r²SCAN run on AgInSeS (Pc), 2 + 2 superlattice finished: ΔE_f = -0.5 eV/atom
PBEsol run on WIr2Pt2 (P4/m), 1 + 1 superlattice finished: calculated bandgap energy = 0.0 eV
r²SCAN run on CdZn5Se3S3 (R3), 2 + 2 superlattice finished: volume = 22 Å^3/atom
r²SCAN run on CaPdAlGe (R3m) finished: lattice parameter a = 4.272 Å, cell length c = 15.85 Å, density = 4.893 g/cm3, mean NN distance = 2.666 Å, average nearest-neighbor distance around Ge (CN = 6) = 2.720 Å
r²SCAN run on La2Pt2CuAuZn4 (P-4m2), 1 + 1 superlattice finished: calculated bandgap energy = 0.0 eV
r²SCAN run on Cs2NiRhS4 (P2/m), 1 + 1 superlattice finished: density = 5.171 g/cm3, mean NN distance = 2.633 Å, lattice parameter a = 6.444 Å, unit cell dimension b = 3.698 Å, cell length c = 7.837 Å, interaxial angle β in the conventional cell = 107.2 °
PBEsol run on Eu2HFCl2 (P2_1/m), 2 + 2 superlattice finished: magnetic moment = 2.3 Bohr magnetons per atom
SevenNet-0 (machine-learned potential) run on FePtMn2Ni4 (Amm2) finished: ΔE_f = -0.1 eV/atom
LDA run on Sr3Pb3N2Bi2 (P-6m2), 1 + 1 superlattice finished: volume = 26 Å^3/atom
HSE06 run on HfZrRh2Pd2Ag2 (Pmmm), 2 + 2 superlattice finished: calculated bandgap energy = 0.0 eV
AM05 run on Zr2TeSe (P2_1/c), 2 + 2 superlattice finished: calculated bandgap energy = 0.0 eV
PET-OMat-S (machine-learned potential) run on CoRuCuAl2 (P4mm), 1 + 1 superlattice finished: Hill shear modulus = 78.34 GPa, Hill-averaged Young's modulus = 203.4 GPa, Hill-averaged Poisson ratio = 0.298, polycrystalline longitudinal sound velocity = 6.105 km/s, transverse wave speed c_T in a polycrystalline solid = 3.275 km/s, Debye temperature (elastic) = 467.7 K
r²SCAN run on CsHTe (P2_1/m) finished: volume = 40 Å^3/atom
PET-MAD-S 1.6 (machine-learned potential) run on BaCuBi (P6_3/mmc) finished: volume = 31 Å^3/atom [observed: volume 30.43 Å³/atom (diffraction)]
LDA run on Li4Ag (I4/m) finished: average DOS within approximately ±0.4 eV of the Fermi level = 0.386 states/eV per atom
r²SCAN run on Ti2FeCoNi2GaAl (Pmm2), 1 + 1 superlattice finished: average DOS within approximately ±0.4 eV of the Fermi level = 0.384 states/eV per atom, DOS spin polarization near E_F = 58.13 %, maximum local spin moment = 1.263 Bohr magnetons
SevenNet-0 (machine-learned potential) run on TiZnMg2 (P4/mmm) finished: volume = 18 Å^3/atom
HSEsol run on HfTiI5Br (Cm), 1 + 1 superlattice (remark: doubtful) finished: magnetic moment = 0.2 Bohr magnetons per atom
LDA run on NbPd2Al (P6_3/mmc) (remark: doubtful: it includes the strain energy of another functional's geometry) finished: ΔE_f = -0.5 eV/atom
rMS-RPBEl run on ScTiAu2 (Pmm2), 1 + 1 superlattice (remark: doubtful) finished: ΔE_f = -0.7 eV/atom
PET-OMat-S (machine-learned potential) run on SmInSe2 (R-3m) finished: compression modulus = 36 GPa
N12 run on AgLaPd2Al2 (P-3m1) finished: volume = 19 Å^3/atom
LDA run on CsKCAs2 (Cm), 1 + 1 superlattice (remark: doubtful) finished: m_e* = 1.11 m_0
PBEsol run on HgCu2SbSe2S2 (Cm), 2 + 2 superlattice finished: ΔE_f = -0.2 eV/atom
PBEsol run on SrPt2Sb2 (P4/nmm) finished: average DOS within approximately ±0.4 eV of the Fermi level = 0.480 states/eV per atom
PBEsol run on LiCuGeSe3 (P1), 1 + 1 superlattice finished: ΔE_f = -0.5 eV/atom
MACE-MPA-0 (machine-learned potential) run on TiNbC (P-3m1), 2 + 2 superlattice finished: Hill shear modulus = 53.62 GPa, Hill-averaged Young's modulus = 145.5 GPa, elastic stiffness constant C11 = 345.5 GPa, elastic stiffness constant C12 = 127.6 GPa, elastic stiffness constant C13 = 77.22 GPa, elastic stiffness constant C33 = 284.2 GPa
r²SCAN run on Ca4AgAuN2 (Amm2), 1 + 1 superlattice finished: ΔE_f = -0.8 eV/atom
rVV10 run on TaNbS4 (P-6m2), 3 + 3 superlattice finished: volume = 20 Å^3/atom
r²SCAN run on K2Al2SeS3 (Cm) finished: volume = 21 Å^3/atom
PBEsol run on LaFeGe3 (I4mm) finished: ΔE_f = -0.6 eV/atom
HSE06 run on VIr3 (Pm-3m) finished: average DOS within approximately ±0.4 eV of the Fermi level = 0.359 states/eV per atom